When dicobalt nitride (Pbcn) is calculated with MGGAC, the calculated band gap is 0.00 eV.

We ran GGA-PBEsol on Al12Cu2LaSr (I4/mmm) and found that its calculated band gap is 0.00 eV.

When NaAg2AlCl6 (R3) is calculated with DD-PBE0, the calculated band gap is 5.26 eV.

When Al4Si2SeS (I-42m) is calculated with PBE0, the calculated band gap is 1.84 eV.

When Y3SiN (Cmcm) is calculated with SG4, the calculated band gap is 0.00 eV.

When BaSrCd4O6 (C2/m) is calculated with SCAN+rVV10, the calculated band gap is 1.26 eV.

When C8H18N2Te4 (C2/m) (-0.75% equibiaxial strain in (100)) is calculated with TASK, the calculated band gap is 1.30 eV.

When BiSF (P4/nmm) (on the lattice of YSF) is calculated with B3PW91, the calculated band gap is 2.56 eV.

We ran HSE06+D3 on germyl chloride (Cmc2_1) (under an applied pressure of 1 GPa) and found that its calculated band gap is 6.04 eV.

We ran r2SCAN meta-GGA on GaCdPd10As2 (Pmmm) (+0.5% equibiaxial strain in (100)) and found that its calculated band gap is 0.00 eV.

When Zn4NaAs3 (R-3m) (uniaxial strain ε = -0.8% along [11-20]) is calculated with HSE06 hybrid DFT, the calculated band gap is 0.73 eV.

We ran HSE06 hybrid DFT on Si5Ge6C (P3m1) (uniaxial strain ε = -0.75% along [0001]) and found that its calculated band gap is 0.00 eV.

We ran GGA-PBEsol on ZnHg2MgTe4 (Pmm2) (uniaxial strain ε = -2% along [001]) and found that its calculated band gap is 0.35 eV.

When PdO2F5 (P1) (uniaxial strain ε = +2.4% along [001]) is calculated with PBEsol+DMFT, the calculated band gap is 0.00 eV.

We ran PBEsol+DMFT on AlMn2W (P4/mmm) and found that its calculated band gap is 0.00 eV.

When GaAlPAs (Pmm2) (at 6 GPa) is calculated with evGW0@r2SCAN, the calculated band gap is 1.82 eV.

When NbW6Ta (P4/mmm) is calculated with DFT-LDA, the calculated band gap is 0.00 eV.

We ran PBEsol+DMFT on Ca3PtPd8 (R-3m) and found that its calculated band gap is 0.00 eV.

We ran WC on Hf3WS4Se4 (R3m) and found that its calculated band gap is 0.00 eV.

When RuSi2 (P4/mmm) is calculated with DFT-LDA, the calculated band gap is 0.00 eV.

We ran HSE06 hybrid DFT on cubic BaFeO3 (Pm-3m) (+2.4% uniaxial strain along [001]) and found that its calculated band gap is 0.00 eV.

We ran HSE06 hybrid DFT on BaBi2Sc2S7 (R32) and found that its calculated band gap is 3.49 eV.

Experimentally, CuLaSrS3 (alloy, Pnma) has a band gap of 1.86 eV (diffuse reflectance). When CuLaSrS3 (Cmcm) is calculated with GAM, the calculated band gap is 1.82 eV.

As measured, unstrained AgGaS2 (I-42d) has a band gap of 2.62 eV (298 K). We ran r2SCAN meta-GGA on chalcopyrite silver thiogallate (-0.8% equibiaxial strain in (100)) and found that its calculated band gap is 1.56 eV.

We ran r2SCAN meta-GGA on Sc2LiNaS4 (P3m1) (-1.5% equibiaxial strain in (0001)) and found that its calculated band gap is 1.75 eV.

When C18H10F3NO6S4 (P-1) (under an applied pressure of 2 GPa) is calculated with M06-HF, the calculated band gap is 6.69 eV.

When niobium pentafluoride (P4/n) (under an applied pressure of 6 GPa) is calculated with EV93, the calculated band gap is 5.19 eV.

When HgBeGe2P4 (Aem2) is calculated with HSE06 hybrid DFT, the calculated band gap is 1.19 eV.

As measured, Ga2S3 (α, monoclinic, Cc) has an optical gap of 3.44 eV. We ran HSE06 hybrid DFT on gallium sesquisulfide (R-3c) and found that its calculated band gap is 1.55 eV.

When CrAl2Mo2C5 (R3m) is calculated with SCAN+rVV10, the calculated band gap is 0.00 eV.

When C11H12FIN4O3 (P1) (under an applied pressure of 1 GPa) is calculated with HSE06+D3(BJ), the calculated band gap is 3.81 eV.

We ran GAM on Ti2AgAl3 (P63/mmc) and found that its calculated band gap is 0.00 eV.